According to PET-OMat-S (machine-learned potential), rhombohedral ordered Al0.5In0.5GaS3 [R3, rhombohedral] (ε_biax = +1.2% in the (0001) plane) has an average volume per atom of 20 A^3/atom. According to DFT-PBEsol, monoclinic Ba2LaTaO6 [C2/m, monoclinic] (ε_biax = +2% in the (001) plane) has a cell length a of 10.69 Å, a length of lattice vector b of 6.182 Å, a cell length c of 6.114 Å, a calculated density of 7.040 g/cm³, an average distance from each atom to its closest neighbor of 2.175 Å and a minimum distance from O to its nearest neighbors of 2.007 Å. According to DFT-PBE, rhombohedral Cd2HfSnO6 [R3, rhombohedral] (fixed Zn2HfSnO6 cell) has an average distance from each atom to its closest neighbor of 2.039 Å and a mean distance between the cadmium site and the 3 closest atoms of 2.148 Å. At the MACE-MPA-0 (machine-learned potential) level, Y2Sc2InN5 [I4mm] (-1% biaxial strain in the (001) plane) shows an energy difference ΔE with respect to the unstrained lattice of 2.849 meV atom⁻¹ and an average in-plane stress (σxx + σyy)/2 (tensile > 0) of -3.450 GPa. According to DFT-PBE, tetragonal ZrSe2 [I-42d, tetragonal] has a calculated density of 3.870 g/cm³, an average distance from each atom to its closest neighbor of 2.544 Å, a cell length a of 6.226 Å, a cell length c of 11.03 Å and a mean distance between the zirconium site and the 4 closest atoms of 2.544 Å. In the lab, ZrSe2 (P-3m1) shows a density of 5.47 g/cm³. According to PBE+D3(BJ), rhombohedral Bi2Te3 [R-3m, rhombohedral] has a cell length a of 4.384 Å, a cell length c of 30.12 Å, a calculated density of 7.958 g/cm³, an average distance from each atom to its closest neighbor of 3.102 Å, a minimum distance from Bi to its nearest neighbors of 3.068 Å and a longest Bi–X distance (X = first-shell neighbor) of 3.238 Å. Measurements on it find a = 4.383, c = 30.487 Å (293 K, maximum-melting composition, slightly Bi-rich) and a density of 7.65 g/cm³ (tellurobismuthite). According to MACE-MPA-0 (machine-learned potential), T2-Mo5B2Si (ε_biax = -1.2% in the (001) plane) has an energy difference ΔE with respect to the unstrained lattice of 6.118 meV atom⁻¹ and an average in-plane stress (σxx + σyy)/2 (tensile > 0) of -6.618 GPa. At the DFT-PBE level, trigonal Al6NP3Sb2 [P3m1, trigonal] (external pressure of 1.5 GPa) shows an average volume per atom of 21 A^3/atom. According to DFT-PBEsol, SnWO5 [Pmc21] (-1% uniaxial strain along [001]) has a lowest optical phonon frequency at Γ (imaginary shown as negative) of 37.35 cm⁻¹, a relative permittivity εr (electronic contribution, averaged over directions) of 3.896 and a directionally averaged long-wavelength refractive index of 1.974. At the PET-OMAD-S (machine-learned potential) level, HfZrN2 [P-6m2] shows a lowest optical phonon frequency at Γ (imaginary shown as negative) of 150.8 cm⁻¹. According to WC, tetragonal Ag2CoAl [P4/mmm, tetragonal] (external pressure of 6 GPa) has a calculated Eg of 0.0 eV. According to DFT-PBE, orthorhombic ordered W0.75Mo0.25O3 [Pmmm, orthorhombic] has an average volume per atom of 14 A^3/atom. At the CHGNet 0.3.0 (machine-learned potential) level, orthorhombic In2AlN3 [Immm, orthorhombic] (fixed Sc2AlN3 cell) shows a bulk modulus K of 355 GPa. At the DFT-PBEsol level, trigonal ordered Sc0.5Al0.5N [P3m1, trigonal] (external pressure of 10 GPa) shows a lowest optical phonon frequency at Γ (imaginary shown as negative) of 133.0 cm⁻¹, a relative permittivity εr (electronic contribution, averaged over directions) of 6.216, a directionally averaged long-wavelength refractive index of 2.493 and an optical anisotropy Δn (ne − no) of 0.136. According to r²SCAN+D4+SOC, AgGaSSe [P-6m2] has a calculated Eg of 0.0 eV. In the lab, AgGaSSe (alloy, I-42d) shows a band gap of 2.33 eV (nanostructure, UV-vis absorption edge extrapolation). According to DFT-r2SCAN, Mg2Zn2S3Se [P3m1] (+1.6% biaxial strain in the (10-10) plane) has a mh* (harmonic average over directions) of 0.622 m_e. According to DFT-PBE, tetragonal Ce3HfO8 [P4/mmm, tetragonal] (remark: doubtful) has a me* of 7.38 m_e. At the optB88-vdW level, 2H-TaS2 shows a D(E) averaged from about 0.2 eV below to about 0.2 eV above EF of 0.779 states/eV per atom. According to DFT-PBE, a freestanding sheet of SnCuO2 (uniaxial strain εyy = +1.2%, y in-plane and ⊥ shortest lattice vector) has an average distance from each atom to its closest neighbor of 2.030 Å, a thickness d from the bottommost to the topmost atom of 1.530 Å, a minimum distance from O to its nearest neighbors of 1.947 Å, a longest O–X distance (X = first-shell neighbor) of 1.975 Å and an in-plane transverse strain of -0.575 %. According to PET-OMAD-S (machine-learned potential), tetragonal ordered Hf0.75Ti0.25S2 [I-42m, tetragonal] has a formation energy of -1.3 eV/atom. According to PBE+D3(BJ), a sheet of In2TeSe (remark: doubtful) has an EA of 3.8 eV. According to DFT (LDA), orthorhombic Sc3RuIr2P3 [Amm2, orthorhombic] (ε_biax = -1% in the (010) plane) has a D(E) averaged from about 0.2 eV below to about 0.2 eV above EF of 0.509 states/eV per atom, an energy difference ΔE with respect to the unstrained lattice of 3.603 meV atom⁻¹ and an average in-plane stress (σxx + σyy)/2 (tensile > 0) of -4.020 GPa. At the DFT-PBE level, tetragonal ordered Sn0.5Ge0.5Pb7 [P-4m2, tetragonal] shows an average volume per atom of 42 A^3/atom. At the WC level, a freestanding sheet of GeS shows a VBM depth below vacuum of 5.1 eV.